Simulation summary

Q: What does HSE06@PBE give for GaAl2BAs4 in Cm?
A: The computed smallest direct gap is 1.257 eV.

Q: What does DFT-PBEsol give for tetragonal Sr2ZrPbO6 in #123?
A: The computed band gap is 0.8 eV.

Task: estimate the SevenNet-l3i5+D3(BJ) (machine-learned potential) result for rhombohedral zinc metasilicate in #160.
Answer: energy of formation -1.7 eV per atom
In the lab, ZnSiO3 (phase not stated) shows a formation enthalpy of -294.6 kcal/mol (298 K).

Q: What does DFT-PBEsol give for CrNbVN3 in P-6?
A: The computed band gap is 0.0 eV.

Task: estimate the hybrid DFT (HSE06) result for cubic barium zirconate (in the unit cell of PbZrO3).
Answer: computed smallest direct gap 4.887 eV
In the lab, unstrained BaZrO3 (cubic perovskite, Pm-3m) shows a smallest direct gap of 4.86 eV (UV-visible transmittance).

Task: estimate the DFT (LDA) result for SnSi7 in Amm2 (+2% biaxial strain in the (001) plane).
Answer: lowest optical phonon at the zone centre (negative if imaginary) 67.34 cm⁻¹

Q: What does DFT (r2SCAN) give for monoclinic ordered Sc0.75Al0.25N in #11 (remark: doubtful)?
A: The mean electron mass is 0.31 electron masses.

Task: estimate the DFT-PBE result for trigonal HgCd3S3Se in #156 (in the unit cell of HgZn3S3Se) (remark: doubtful).
Answer: mean electronic relative permittivity 7.332